Formula, Symmetry, Case, Method, Computed E_gap [eV], expt.
Sr3Fe2O4Br2, I4/mmm, on the lattice of Sr3Fe2O4Cl2, PBEsol, 0.00, -
MnK3Cl5, I4/mcm, spins alternating (101) planes, HISS, 6.31, -
AlCo4B, I422, spins 120° spiral, PBEsol, 0.00, -
CdIrSn2, Cmcm, -, LDA, 0.00, -
HfPd3, Pm-3m, -, HSE06, 0.00, -
GeSc2S2Te2, Imm2, -0.75% uniaxial strain along [010], PBE0, 0.77, -
W, I4/mmm, -, HSEsol, 0.00, "W (Im-3m): band gap = 0 eV (a metal, no gap)"
Mo2VHfN4, P3m1, +0.5% biaxial strain in the (0001) plane, r2SCAN, 0.00, -
Al2Cd2SiGeO8F2, C2, -0.8% uniaxial strain along [010], DSH, 6.28, -
Ag3Pd3CaSr2Ba3, C2, -2% biaxial strain in the (100) plane, PBEsol, 0.00, -
Al2Ga5Sb7, I-4m2, -, HSE06, 1.05, -
TiW2S8, P-3m1, -, HSE06+D3(BJ), 0.79, -
CO2, Cmce, -, HSE06, 8.44, -
SnSiTe3, P-31m, -, mTASK, 0.00, -
FeNi, Pmma, on the lattice of FePd, PBEsol, 0.00, -
RuTi3, Fm-3m, -, LDA, 0.00, -
Ga4Al3P6As, R3m, +1% biaxial strain in the (10-10) plane, HSE06, 1.97, -
AlHg2CuTe4, Pmn21, "-3% uniaxial strain along [100], other dimensions held", r2SCAN, 0.48, -
Ar, R-3m, at 2 GPa, rVV10, 8.65, "Ar (fcc, Fm-3m) at ambient pressure: band gap = 14.2 eV"
SbSe2, C2/m, +1% biaxial strain in the (001) plane, HSE06+D3, 1.27, -
Pd4SrBa3Te4, C2, +0.75% biaxial strain in the (010) plane, revM11, 4.94, -
Al3InSbAs3, P3m1, -1% biaxial strain in the (0001) plane, HSE06, 1.22, -
TiSnO3, I4/m, -, HSEsol, 2.21, "TiSnO3 (R-3): band gap = 1.82 eV (powder, diffuse reflectance)"
GaLuB2O6, R-3, +3% biaxial strain in the (0001) plane, HSE06, 6.51, -
CdSb2, Pa-3, -, HSE06, 0.00, -
In7GaN5Sb3, R3m, -, HSE06, 0.00, -
MgHg2ZnSe4, C2, -, HSE06, 1.38, -
C6H3F5O3Se, P-1, -, HSE06+D3(BJ), 4.75, -
Ni5Co4Mo3, P4/mmm, -2.25% uniaxial strain along [110], PBEsol, 0.00, -
Pt2TaS3Se3, Cm, +3.6% biaxial strain in the (100) plane, HSE06+D3(BJ), 0.00, -
AlBN2, P3m1, -, HSE06@PBE, 5.63, -
ordered Cs0.75Na0.25Te, Immm, +0.8% uniaxial strain along [001], HSE06, 1.07, -